First-principles data

Formula	Symmetry	System	Theory	Remark	Result	observed
NbFe2Pd	P4/mmm	neutral Nb-on-Pd antisite, simulation box of 32 atoms	GGA-PBEsol	-	D(E) averaged from about 0.4 eV below to about 0.4 eV above EF 0.965 states/eV per atom; spin polarization around the Fermi energy -42.52 %; net magnetic moment of the simulation cell (spin only) 19.65 μ_B; maximum spin magnetic moment on a single atom 1.552 μ_B	-
MgPd5Bi	P4/mmm	neutral vacancy on the Mg sublattice, simulation box of 28 atoms	r2SCAN meta-GGA	-	D(E) averaged from about 0.4 eV below to about 0.4 eV above EF 0.582 states/eV per atom	-
Ca3Pt2In3	P31m	Ir substituting for Pt, 1 out of 6	GGA-PBEsol	-	D(E) averaged from about 0.4 eV below to about 0.4 eV above EF 0.547 states/eV per atom	-
CoNiAs	Pnma	-	DFT-LDA	-	D(E) averaged from about 0.4 eV below to about 0.4 eV above EF 0.664 states/eV per atom	-
Zr2PdZn2	P4/mbm	neutral Zn-on-Pd antisite, simulation box of 30 atoms	GAM	-	D(E) averaged from about 0.4 eV below to about 0.4 eV above EF 0.810 states/eV per atom	-
MgLa2CBi	P4/mmm	Sn substituting for Mg, 1 out of 6	DFT-LDA	-	D(E) averaged from about 0.4 eV below to about 0.4 eV above EF 0.439 states/eV per atom	-
Hf3ZrGaSi	C2	-	HISS	-	D(E) averaged from about 0.4 eV below to about 0.4 eV above EF 0.493 states/eV per atom; ΔE_mix vs. I422 Zr4GaSi and I422 Hf4GaSi 0.921 meV/atom	-
MnS2	Pm	neutral S vacancy (site 4 of 4), 24-atom cell	r2SCAN+rVV10	-	D(E) averaged from about 0.4 eV below to about 0.4 eV above EF 0.184 states/eV per atom; spin polarization around the Fermi energy 21.56 %; net magnetic moment of the simulation cell (spin only) 0.483 μ_B; maximum spin magnetic moment on a single atom 3.321 μ_B	-
MgLa2InN	P4/mmm	-	GGA-PBEsol	-	D(E) averaged from about 0.4 eV below to about 0.4 eV above EF 0.475 states/eV per atom	-
V2O3 (vanadium sesquioxide)	Ia-3	-	r2SCAN meta-GGA	-	D(E) averaged from about 0.4 eV below to about 0.4 eV above EF 0.475 states/eV per atom; spin polarization around the Fermi energy 99.99 %; maximum spin magnetic moment on a single atom 1.774 μ_B	ordered moment 0.71 μB (cubic bixbyite, for V, 4 K, neutron powder diffraction)
Rh5Ge7	I4mm	Pb substituting for Ge (site 1 of 3), 1 out of 21	r2SCAN meta-GGA	-	D(E) averaged from about 0.4 eV below to about 0.4 eV above EF 0.388 states/eV per atom	-
Sc6C2Bi3	I4/mmm	-	GGA-PBEsol	-	D(E) averaged from about 0.4 eV below to about 0.4 eV above EF 0.392 states/eV per atom; G_Hill 43.46 GPa; Hill-averaged Young's modulus 110.0 GPa; C11 158.8 GPa; C12 55.17 GPa; C13 37.29 GPa	-
V3Ni4Si4	Immm	-	HSE06 hybrid DFT	doubtful: a missing or small moment may come from starting with too little spin, or none	D(E) averaged from about 0.4 eV below to about 0.4 eV above EF 0.502 states/eV per atom	-
MgTa3B8	P6/mmm	neutral vacancy on the Ta sublattice (site 2 of 2), simulation box of 48 atoms	OFR2	-	D(E) averaged from about 0.4 eV below to about 0.4 eV above EF 0.240 states/eV per atom	-
Hf4SiN2	Cmcm	neutral native Hf interstitial, simulation box of 42 atoms	HSE06 hybrid DFT	-	D(E) averaged from about 0.4 eV below to about 0.4 eV above EF 0.283 states/eV per atom	-
CoAl3	P-1	neutral vacancy on the Al sublattice (site 5 of 7), simulation box of 32 atoms	BLYP	-	D(E) averaged from about 0.4 eV below to about 0.4 eV above EF 0.374 states/eV per atom	-
Y4Hf2As3P3	Cm	-	r2SCAN meta-GGA	-	D(E) averaged from about 0.4 eV below to about 0.4 eV above EF 0.254 states/eV per atom; ΔE_mix vs. P-3m1 Y2HfP3 and P-3m1 Y2HfAs3 7.847 meV/atom	-
Y3NiCu2Al3	P31m	neutral native Cu interstitial, simulation box of 27 atoms	HISS	-	D(E) averaged from about 0.4 eV below to about 0.4 eV above EF 0.457 states/eV per atom	-
KHfS2	R-3m	-	GGA-PBEsol	-	D(E) averaged from about 0.4 eV below to about 0.4 eV above EF 0.349 states/eV per atom	-
Ti3Nb3C2	Pmm2	-	GGA-PBEsol	-	D(E) averaged from about 0.4 eV below to about 0.4 eV above EF 0.730 states/eV per atom; ΔE_mix vs. Pmmn Nb3C and Pmmn Ti3C 6.900 meV/atom	-
ZrZn3	P63/mmc	-	mBEEF	-	D(E) averaged from about 0.4 eV below to about 0.4 eV above EF 0.386 states/eV per atom	-
Ir3RhIn4	I4/mmm	neutral Ir-on-In antisite, simulation box of 32 atoms	HSE06 hybrid DFT	-	D(E) averaged from about 0.4 eV below to about 0.4 eV above EF 0.398 states/eV per atom	-
Sc2Hf2Co3	R-3m	-	r2SCAN+SOC	-	D(E) averaged from about 0.4 eV below to about 0.4 eV above EF 0.469 states/eV per atom	-
Ru2RhCo5	P3m1	Fe substituting for Ru (site 1 of 2), 12.5% Fe doping	GGA-PBEsol	doubtful	D(E) averaged from about 0.4 eV below to about 0.4 eV above EF 1.155 states/eV per atom; spin polarization around the Fermi energy -10.05 %; net magnetic moment of the simulation cell (spin only) 23.3 μ_B; maximum spin magnetic moment on a single atom 1.767 μ_B	-